First-principles data

zirconium titanate (ZrTiO4) (P21/m, No. 11) / GLLB-SC / calculated band gap E_g: 6.06 eV [measured: ZrTiO4 (alloy, Pbcn): band gap = 3.65 eV (diffuse reflectance at room temperature)]
BaSeS3 (P21/m, No. 11), (100) facet, 16.3 Å thick film / HSE06@PBE / EA: 3.33 eV
hcp Al (P63/mmc), (10-10) surface, 4.9 Å film / MS2 / mean density of states in a window of roughly ±0.4 eV centred on E_F: 0.473 states/eV per atom
fcc cobalt metal, (111) facet, 12.2 Å thick film / PBEsol / workfunction: 5.12 eV [measured: Co (fcc, Fm-3m): work function = 5 eV]